DFT results

monoclinic GeMg2O6Ti (space group C2/m, No. 12) by DFT (PBEsol) -> bulk modulus K 174 GPa
hexagonal ordered Na0.5Li0.5S (space group P-6m2, No. 187) by hybrid DFT (HSE06) -> volume 20.3 Å3/atom
Ba2GdSbO6 (space group Fm-3m) by MACE-MPA-0 (machine-learned potential) -> volume 15.8 Å3/atom
monoclinic ordered Na0.5Rb0.5BiS2 (space group C2, No. 5) by DFT (PBEsol) (remark: without LO-TO splitting) -> highest optical phonon frequency at Γ 263 cm-1
tetragonal Ca4MgSr (space group P4/mmm, No. 123) by SevenNet-0 (machine-learned potential) -> formation energy from the elements -0.01 eV/atom
monoclinic Ca4CdCuO6 (space group C2/m, No. 12) by v2-sregTM -> largest atomic spin magnetic moment 0.525 Bohr magnetons
tetragonal NiSi (space group P4/nmm, No. 129), at the lattice parameters of PdSi by DFT (r2SCAN) (remark: without LO-TO splitting) -> highest optical phonon frequency at Γ 278 cm-1; vs measured: NiSi (Pnma): highest zone-centre phonon 398 cm⁻¹ (film, Raman scattering at room temperature)
YGeS (space group P4/nmm) by DFT (PBEsol) (remark: without LO-TO splitting) -> highest optical phonon frequency at Γ 291 cm-1
cubic CoSiV (space group F-43m, No. 216) by PBEsol+DMFT -> highest long-lived on-site d-electron moment in the paramagnetic (PM) phase 0.000 Bohr magnetons, max. instantaneous d moment 1.831 Bohr magnetons
tetragonal B2ReTi2 (space group P4/mbm, No. 127) by DFT (PBEsol) -> formation energy from the elements -0.89 eV/atom
trigonal BiF6NiRb (space group P3, No. 143) by DFT (r2SCAN) -> magnetic moment per atom 0.22 Bohr magnetons per atom
BaPtSb (space group P-6m2) by DFT (r2SCAN) -> density of electronic states g(E) within roughly 0.2 eV on either side of the Fermi level 0.658 states/eV per atom, mean Fermi velocity ⟨v_F⟩ 4.585 10⁵ m/s, direction-averaged ω_p 4.275 eV, ω_p (basal plane) 5.112 eV, c-axis Drude plasma frequency 1.601 eV, ρ_0λ averaged over transport directions 18.31 10⁻¹⁶ Ω m²
Mo3Ge (space group P4/mmm) by r²SCAN+SOC -> formation energy from the elements 0.13 eV/atom; vs measured: Mo3Ge (Pm-3n): formation enthalpy -21 kJ/mol
K2TlInCl8 (space group I-4), at 1 GPa by DD-r²SCANH -> calculated minimum direct energy gap 5.779 eV
cubic ordered Ga0.75Al0.25N (space group P-43m, No. 215), +0.8% isotropic strain within the (001) plane by DFT (PBEsol) -> minimum optical phonon frequency ω_min at the Γ point (imaginary modes negative) 188.7 cm-1, average lattice thermal conductivity at 300 K 113.9 W m-1 K-1, phonon thermal conductivity perpendicular to the c-axis at 300 K 114.5 W m-1 K-1, κ_L along the c axis at 300 K 112.6 W m-1 K-1, average lattice thermal conductivity of the isotopically pure crystal at 300 K 125.2 W m-1 K-1
triclinic LaO4Y (space group P1, No. 1) by DFT (r2SCAN) -> minimum optical phonon frequency ω_min at the Γ point (imaginary modes negative) 121.9 cm-1, average high-frequency dielectric constant 3.992, long-wavelength index of refraction (isotropic average) 1.998
monoclinic AlO4W (space group C2/m, No. 12), -0.5% isotropic strain within the (010) plane by DFT (PBEsol) -> E(ε) − E(0) 0.771 meV atom⁻¹, direction-averaged in-plane stress σ_ip (positive for tension) -2.506 GPa
cubic CuGaRhTi (space group F-43m, No. 216) by DFT (PBEsol) -> density of electronic states g(E) within roughly 0.2 eV on either side of the Fermi level 0.805 states/eV per atom, mean Fermi velocity ⟨v_F⟩ 2.817 10⁵ m/s, Voigt–Reuss–Hill shear modulus 36.73 GPa, isotropic Young's modulus in the Voigt–Reuss–Hill (VRH) scheme 103.2 GPa, direction-averaged ω_p 3.725 eV, ρ_0λ averaged over transport directions 10.85 10⁻¹⁶ Ω m²
tetragonal AgIr2 (space group I4/mmm, No. 139) by WC -> density of electronic states g(E) within roughly 0.2 eV on either side of the Fermi level 0.857 states/eV per atom, mean Fermi velocity ⟨v_F⟩ 3.625 10⁵ m/s
Fe2PdPtNi4B4 (space group Amm2) by optB88-vdW (remark: doubtful: it includes the strain energy of another functional's geometry) -> formation energy referenced to the Fmm2 phases of FePdNi2B2 and FePtNi2B2 -0.425 meV atom⁻¹
tetragonal Al2Co3Ti (space group P4/mmm, No. 123) by DFT (PBEsol) -> formation energy from the elements -0.57 eV/atom
rhombohedral NbTa2V3 (space group R-3m, No. 166) by revTPSS -> volume 15.6 Å3/atom
La2TeSeF2 (space group Amm2) by hybrid DFT (HSE06) -> volumetric mass density 6.370 g/cm^3, mean nearest-neighbor separation 2.726 Å, mean nearest-neighbour (NN) distance of fluorine for a coordination number of 3 2.449 Å
orthorhombic B2NP (space group Pmc21, No. 26) by GAM -> reciprocal of the direction-averaged inverse hole effective mass 0.314 mₑ, Voigt–Reuss–Hill shear modulus 223.2 GPa, isotropic Young's modulus in the Voigt–Reuss–Hill (VRH) scheme 499.6 GPa, ν (Hill average) 0.119, H_V (empirical estimate) 33.71 GPa
trigonal Ag2Sn3 (space group P-3m1, No. 164) by rev-vdW-DF2 -> formation energy from the elements 0.12 eV/atom
orthorhombic Se2TeY2 (space group Immm, No. 71) by DFT-LDA -> conduction-band effective mass 0.33 mₑ
tetragonal Hg2Te3Zn (space group I-4m2, No. 119) by DFT (r2SCAN) (remark: without LO-TO splitting) -> highest optical phonon frequency at Γ 169 cm-1
rhombohedral AgSeTeY (space group R-3m, No. 166) by hybrid DFT (HSE06) -> conduction-band effective mass 0.54 mₑ
monoclinic NaSbTe2 (space group C2/m, No. 12) by DFT (r2SCAN) -> volumetric mass density 5.224 g/cm^3, mean nearest-neighbor separation 3.131 Å, mean nearest-neighbour (NN) distance of antimony for a coordination number of 6 3.090 Å; vs measured: NaSbTe2 (cubic, Fm-3m): density 5.24 g/cm³ (calculated from lattice parameters; quenched, metastable)
CaNiCu2 (space group R3m) by vdW-DF-cx -> density of electronic states g(E) within roughly 0.2 eV on either side of the Fermi level 0.439 states/eV per atom, mean Fermi velocity ⟨v_F⟩ 5.648 10⁵ m/s
trigonal Pt3SbZn2 (space group P-3m1, No. 164) by DFT (r2SCAN) -> formation energy from the elements -0.36 eV/atom
rhombohedral ordered MgSe0.5Te0.5 (space group R-3m, No. 166) by LAK -> volume 23.9 Å3/atom